DFT results

| Formula | Space group | Case | observed | Functional | Theoretical band gap [eV] |
|---|---|---|---|---|---|
| ScCo6Ge6 | P6/mmm | (10-11) surface, 11.3 Å film | - | HISS | 0.0 |
| Rb2Se5 | C2/m | (010) surface, 17.0 Å film | - | r2SCAN meta-GGA | 1.1 |
| Ni3P | Cmcm, orthorhombic | - | Ni3P (I-4): band gap 0 eV (a metal, no gap) | DFT-LDA | 0.0 |
| BaSI | C2/m | (010) surface, 6.4 Å film | - | HSEsol+SOC | 3.2 |
| AlInS3 | R3c, rhombohedral | - | - | HSE06 hybrid DFT | 2.6 |
| AlAu6Pd2 | - | (100)-cut slab, thickness ≈ 14 Å, indices referred to the ordered cell, Pt substituted for the outermost Au | - | r2SCAN meta-GGA | 0.0 |
| SnGe2 | C2/m, monoclinic | (100) surface, H-terminated 12.6 Å slab | - | DFT (PBEsol) | 0.2 |
| AlB2-type TaB2 | P6/mmm | (10-11) surface, 12.4 Å film | bulk TaB2 (P6/mmm): band gap 0 eV (metallic, no gap) | HSE06 hybrid DFT | 0.0 |
| Zr3Ni2Si4 | C2/m | (110) surface, 10.8 Å film | - | r2SCAN meta-GGA | 0.0 |
| Pd3In | P63/mmc | - | - | HSE06 hybrid DFT | 0.0 |
| Zn2Mg5Ca | Immm, orthorhombic | - | - | HSE06 hybrid DFT | 0.0 |
| ZnPt5Ti4 | P4/mmm, tetragonal | (110) surface, 7.9-Å-thick slab | - | r2SCAN meta-GGA | 0.0 |
| Ir3V | P6_3/mmc, hexagonal | (0001) surface, 8.6-Å-thick slab | - | HSE06 hybrid DFT | 0.0 |
| Ni2PtCo3 | - | (001)-cut slab, film thickness ~10 Å | - | HISS | 0.0 |
| RhRu | - | (10-11)-cut slab, thickness ≈ 9 Å, indexed as {20-21} in the underlying hexagonal cell, Ni substituted for the outermost Rh | - | HISS | 0.0 |
| CuSr2Si | R3m, rhombohedral | (11-20) surface, 10.4-Å-thick slab | - | HSE06 hybrid DFT | 0.0 |
| In6Ti5Hf | Immm, orthorhombic | (001) surface, 12.6-Å-thick slab | - | r2SCAN meta-GGA | 0.0 |
| AuLaGe | P-6m2, hexagonal | - | - | DFT (PBEsol) | 0.0 |
| ordered ZnSnSi0.5Ge0.5O5 | C2, monoclinic | - | - | DFT-LDA | 2.1 |
| PtRh2 | Pnma, orthorhombic | (100) surface, 10.8-Å-thick slab | - | vdW-DF3-opt1 | 0.0 |
| In2Ni6N | Fm-3m, cubic | - | - | HSE06 hybrid DFT | 0.0 |
| La2Ru2Ga2C | - | (100) film, about 13 Å thick (on the ordered crystal's own axes), with In for the outermost Ga | - | HSE12s+SOC | 0.0 |
| Bi2OS2 | C2/m, monoclinic | 2D form, 2L | bulk Bi2OS2 (tetragonal layered, CeOBiS2 type, P4/nmm): band gap 0.99 eV (powder, diffuse reflectance) | HISS+SOC | 2.1 |
| In2Al3P3As2 | Cm | (010) surface, 6.1 Å film | - | HSE06 hybrid DFT | 1.1 |